Computed values

With PBEsol, we obtain for rhombohedral InBP2 in R3m (biaxially strained by +2.4% in the (0001) plane) an a-axis length of 3.716 angstrom, a unit-cell parameter c of 18.60 angstrom, a theoretical density of 4.202 g/cc, a mean nearest-neighbor separation of 2.133 angstrom, a shortest center-to-vertex distance in the P coordination polyhedron of 1.933 angstrom and a longest center-to-vertex distance in the P coordination polyhedron of 2.224 angstrom.

With PBE+D3(BJ), we obtain for Janus SnSSe (at 2 gigapascals) an a-axis length of 3.728 angstrom, a unit-cell parameter c of 5.673 angstrom, a theoretical density of 5.589 g/cc, a mean nearest-neighbor separation of 2.630 angstrom, a shortest center-to-vertex distance in the Se coordination polyhedron of 2.686 angstrom and a longest center-to-vertex distance in the Se coordination polyhedron of 2.686 angstrom.

With PBE, we obtain for InGaP2 in Cm (-0.75% uniaxial strain along [100]) an a-axis length of 14.91 angstrom, a b lattice parameter of 4.045 angstrom, a unit-cell parameter c of 9.704 angstrom, a theoretical density of 4.358 g/cc, a mean nearest-neighbor separation of 2.433 angstrom and a shortest center-to-vertex distance in the P coordination polyhedron of 2.362 angstrom.

With PBEsol, we obtain for cubic nickel antimony sulfide in P213 an a-axis length of 5.858 angstrom, a theoretical density of 7.021 g/cc, a mean nearest-neighbor separation of 2.399 angstrom, a shortest center-to-vertex distance in the S coordination polyhedron of 2.328 angstrom and a longest center-to-vertex distance in the S coordination polyhedron of 2.556 angstrom. Experimentally, it has a = 5.91 Å (ullmannite, X-ray diffraction) and a density of 6.65 g/cm³ (ullmannite).

Calculations on trigonal ordered In0.5Al0.5P0.5Sb0.5 in P3m1 with PBE yield an a-axis length of 4.254 angstrom, a unit-cell parameter c of 7.136 angstrom, a theoretical density of 4.374 g/cc, a mean nearest-neighbor separation of 2.585 angstrom, a shortest center-to-vertex distance in the Al coordination polyhedron of 2.534 angstrom and a longest center-to-vertex distance in the Al coordination polyhedron of 2.688 angstrom.

With PBEsol, we obtain for low clinoenstatite magnesium metasilicate an a-axis length of 9.396 angstrom, a b lattice parameter of 8.830 angstrom, a unit-cell parameter c of 5.177 angstrom, a theoretical density of 3.192 g/cc, a mean nearest-neighbor separation of 1.699 angstrom and a conventional-cell β of 103.4 °. In experiments on it, a = 9.607, b = 8.815, c = 5.169 Å (299 K, X-ray powder diffraction, on the paper's own axes) and the density is 3.19 g/cm³ (clinoenstatite, specific gravity).

With rev-vdW-DF2, we obtain for WMoS2Se2 in P-6m2 an a-axis length of 3.232 angstrom, a unit-cell parameter c of 12.76 angstrom, a theoretical density of 7.221 g/cc, a mean nearest-neighbor separation of 2.477 angstrom, a shortest center-to-vertex distance in the S coordination polyhedron of 2.431 angstrom and a longest center-to-vertex distance in the S coordination polyhedron of 2.431 angstrom.

Calculations on PrNi2Ge3 in I4/mmm with PBE yield an a-axis length of 4.158 angstrom and a unit-cell parameter c of 24.36 angstrom.

With PBE, we obtain for monoclinic Na2AgBi3S6 in C2/m (biaxially strained by -0.5% in the (001) plane) an a-axis length of 20.87 angstrom, a b lattice parameter of 4.033 angstrom, a unit-cell parameter c of 7.158 angstrom, a theoretical density of 5.674 g/cc, a mean nearest-neighbor separation of 2.812 angstrom and a shortest center-to-vertex distance in the Na coordination polyhedron of 2.877 angstrom.

With PBEsol, we obtain for a nanosheet of SnTeSe an a-axis length of 3.865 angstrom, a b lattice parameter of 6.872 angstrom, a mean nearest-neighbor separation of 2.792 angstrom and a vertical distance between the top and bottom atoms of 3.681 angstrom.

With PBEsol, we obtain for monoclinic Ti7NbN8 in C2/m (uniaxially strained by +2% along [100]) an a-axis length of 20.03 angstrom, a b lattice parameter of 2.970 angstrom, a unit-cell parameter c of 5.151 angstrom, a theoretical density of 5.878 g/cc, a mean nearest-neighbor separation of 2.107 angstrom and a shortest center-to-vertex distance in the N coordination polyhedron of 2.089 angstrom.

Calculations on hexagonal Hf3Cu4Ge2 in P-62m with r2SCAN yield an a-axis length of 6.330 angstrom, a unit-cell parameter c of 3.978 angstrom, a theoretical density of 11.25 g/cc and a mean nearest-neighbor separation of 2.513 angstrom.

With rev-vdW-DF2, we obtain for FeNbS4 in P-6m2 (+4.5% biaxial strain in the (0001) plane) an a-axis length of 3.392 angstrom, a unit-cell parameter c of 11.29 angstrom, a theoretical density of 4.087 g/cc, a mean nearest-neighbor separation of 2.408 angstrom, a shortest center-to-vertex distance in the S coordination polyhedron of 2.325 angstrom and a longest center-to-vertex distance in the S coordination polyhedron of 2.492 angstrom.

Calculations on trigonal Se in P3221 with PBE+D3(BJ) yield an a-axis length of 4.061 angstrom, a unit-cell parameter c of 5.134 angstrom, a theoretical density of 5.365 g/cc, a mean nearest-neighbor separation of 2.444 angstrom, a shortest center-to-vertex distance in the Se coordination polyhedron of 2.444 angstrom and a longest center-to-vertex distance in the Se coordination polyhedron of 2.444 angstrom. When it is measured, a = 4.366, c = 4.959 Å (grey hexagonal) and the density is 4.81 g/cm³ (hexagonal chains, 298 K).

With PBEsol, we obtain for orthorhombic perovskite strontium zirconate in Pnma (biaxially strained by +2.25% in the (001) plane) an a-axis length of 5.947 angstrom, a b lattice parameter of 8.346 angstrom, a unit-cell parameter c of 5.652 angstrom, a theoretical density of 5.371 g/cc, a mean nearest-neighbor separation of 2.186 angstrom and a shortest center-to-vertex distance in the O coordination polyhedron of 2.096 angstrom. In the lab, SrZrO3 (Pnma) shows a = 5.817, b = 8.205, c = 5.796 Å (quoted experiment, on the paper's own axes). In the lab, unstrained SrZrO3 (Pnma) shows a density of 5.48 g/cm³.

Calculations on H4NF Ih with LDA yield an a-axis length of 4.341 angstrom, a unit-cell parameter c of 7.038 angstrom, a theoretical density of 1.071 g/cc, a mean nearest-neighbor separation of 1.148 angstrom, a shortest center-to-vertex distance in the H coordination polyhedron of 1.059 angstrom and a longest center-to-vertex distance in the H coordination polyhedron of 1.059 angstrom. When it is measured, a = 4.439, c = 7.163 Å (wurtzite, X-ray diffraction) and the density is 1.009 g/cm³ (solid, 298 K, hexagonal).

Calculations on tetragonal zirconium silicon sulfide in P4/nmm (at 6 gigapascals) with PBEsol yield an a-axis length of 3.478 angstrom, a unit-cell parameter c of 7.899 angstrom, a theoretical density of 5.259 g/cc and a mean nearest-neighbor separation of 2.557 angstrom. In the lab, ZrSiS (tetragonal PbFCl type, P4/nmm) at ambient pressure shows a = 3.545, c = 8.058 Å (single crystal, 293 K, single-crystal X-ray diffraction). In the lab, ZrSiS (tetragonal, P4/nmm) at ambient pressure shows a density of 4.96 g/cm³ (calculated from X-ray cell).

Calculations on NbZrTaO6 in P3m1 with PBE yield an a-axis length of 3.586 angstrom, a unit-cell parameter c of 8.663 angstrom, a theoretical density of 7.934 g/cc and a mean nearest-neighbor separation of 2.121 angstrom.

With PBE, we obtain for a nanosheet of vanadium(III) oxybromide (uniaxially strained by +4% along a shortest lattice vector) an a-axis length of 3.579 angstrom, a b lattice parameter of 3.745 angstrom, a mean nearest-neighbor separation of 2.145 angstrom, a vertical distance between the top and bottom atoms of 5.378 angstrom, a shortest center-to-vertex distance in the V coordination polyhedron of 1.949 angstrom and a longest center-to-vertex distance in the V coordination polyhedron of 2.178 angstrom.

With PBEsol, we obtain for orthorhombic TiTaNb2Co4 in Amm2 (uniaxially strained by +0.8% along [001]) an a-axis length of 4.130 angstrom, a b lattice parameter of 6.520 angstrom, a unit-cell parameter c of 7.951 angstrom, a theoretical density of 10.09 g/cc, a mean nearest-neighbor separation of 2.518 angstrom and a shortest center-to-vertex distance in the Ti coordination polyhedron of 2.492 angstrom.

With PBE, we obtain for trigonal Ga3As2Sb in P3m1 (biaxially strained by -2% in the (0001) plane) an a-axis length of 4.098 angstrom, a unit-cell parameter c of 20.66 angstrom, a theoretical density of 5.314 g/cc, a mean nearest-neighbor separation of 2.505 angstrom, a shortest center-to-vertex distance in the Sb coordination polyhedron of 2.586 angstrom and a longest center-to-vertex distance in the Sb coordination polyhedron of 2.682 angstrom.

With PBE, we obtain for tetragonal LuTiSi in P4/nmm an a-axis length of 3.980 angstrom, a unit-cell parameter c of 7.400 angstrom, a theoretical density of 7.110 g/cc and a mean nearest-neighbor separation of 2.769 angstrom. Measurements on it find a = 3.974 Å (powder X-ray diffraction).

Calculations on trigonal YGe2SbTe5 in P3m1 (at 1 gigapascals) with rev-vdW-DF2 yield an a-axis length of 4.244 angstrom, a unit-cell parameter c of 17.08 angstrom, a theoretical density of 6.197 g/cc, a mean nearest-neighbor separation of 2.964 angstrom, a shortest center-to-vertex distance in the Te coordination polyhedron of 2.907 angstrom and a longest center-to-vertex distance in the Te coordination polyhedron of 3.246 angstrom.

With r2SCAN, we obtain for rutile WO2 in P42/mnm an a-axis length of 4.981 angstrom, a unit-cell parameter c of 2.682 angstrom, a theoretical density of 10.77 g/cc and a mean nearest-neighbor separation of 1.969 angstrom. In the lab, WO2 (MoO2 type, monoclinic, P21/c) shows a density of 10.82 g/cm³ (X-ray).

With PBE, we obtain for tetragonal ordered Sr0.5Ca0.5SnO3 in P4/mmm an a-axis length of 4.086 angstrom, a unit-cell parameter c of 8.170 angstrom, a theoretical density of 5.614 g/cc and a mean nearest-neighbor separation of 2.206 angstrom.

With rev-vdW-DF2, we obtain for rhombohedral PtSiCSn in R3m (at 8 gigapascals) an a-axis length of 3.059 angstrom, a unit-cell parameter c of 21.71 angstrom, a theoretical density of 10.02 g/cc, a mean nearest-neighbor separation of 2.068 angstrom, a shortest center-to-vertex distance in the Sn coordination polyhedron of 2.207 angstrom and a longest center-to-vertex distance in the Sn coordination polyhedron of 2.207 angstrom.

Calculations on orthorhombic Nb3Cr2Ga11Al2 in Cmmm with PBE yield an a-axis length of 3.802 angstrom, a b lattice parameter of 39.16 angstrom and a unit-cell parameter c of 3.787 angstrom.

With PBE+D3(BJ), we obtain for monoclinic ordered WSe0.25S1.75 in Cm (biaxially strained by -1.2% in the (100) plane) an a-axis length of 25.14 angstrom, a b lattice parameter of 3.130 angstrom, a unit-cell parameter c of 5.419 angstrom, a theoretical density of 8.283 g/cc, a mean nearest-neighbor separation of 2.410 angstrom and a shortest center-to-vertex distance in the W coordination polyhedron of 2.395 angstrom.

With PBE, we obtain for orthorhombic NbOSe in Cmmm an a-axis length of 6.774 angstrom, a b lattice parameter of 9.187 angstrom, a unit-cell parameter c of 3.246 angstrom, a theoretical density of 6.177 g/cc and a mean nearest-neighbor separation of 2.240 angstrom.

Calculations on cubic NiSnSe in P213 (biaxially strained by -2% in the (111) plane) with PBE yield an a-axis length of 6.066 angstrom, a theoretical density of 7.637 g/cc, a mean nearest-neighbor separation of 2.468 angstrom, a shortest center-to-vertex distance in the Ni coordination polyhedron of 2.398 angstrom, a longest center-to-vertex distance in the Ni coordination polyhedron of 2.613 angstrom and an ε_zz (z normal to the (111) plane) of 1.788 %.

Calculations on bulk Janus 3R-MoSSe with PBE+D3(BJ) yield an a-axis length of 3.216 angstrom, a unit-cell parameter c of 18.41 angstrom, a theoretical density of 6.253 g/cc, a mean nearest-neighbor separation of 2.444 angstrom, a shortest center-to-vertex distance in the Mo coordination polyhedron of 2.404 angstrom and a longest center-to-vertex distance in the Mo coordination polyhedron of 2.524 angstrom.

Calculations on tetragonal ordered Mg0.5Zn0.5F2 in I41/amd (at 7.5 gigapascals) with PBE yield an a-axis length of 4.939 angstrom, a unit-cell parameter c of 9.875 angstrom, a theoretical density of 4.569 g/cc, a mean nearest-neighbor separation of 2.130 angstrom, a shortest center-to-vertex distance in the F coordination polyhedron of 2.126 angstrom and a longest center-to-vertex distance in the F coordination polyhedron of 2.511 angstrom.